Within r2SCAN+U, PuAgNaCl6 (P-31c) is found to have a calculated band gap of 1.04 eV.
InTi4S8 (F-43m) was studied in HSE06, where its calculated band gap equals 0.93 eV.
Within r2SCAN, BiZrMg14 (P-6m2) is found to have a calculated band gap of 0.00 eV.
Within HSE06, V3Sb2S6 (P63/mcm) is found to have a calculated band gap of 0.00 eV.
Within r2SCAN, Mn10LaSi2 (C2) is found to have a calculated band gap of 0.00 eV.
Mo4O11 (Pc) was studied in HSE06, where its calculated band gap equals 0.67 eV.
Within HSE06, Pd7SnBi2As2 (I4/mmm) is found to have a calculated band gap of 0.00 eV.
Within GW (G0W0@r2SCAN), IrS2 (Pnma) is found to have a calculated band gap of 1.01 eV. When it is measured, the band gap is 0.9 eV (powder, 300 K, optical absorption).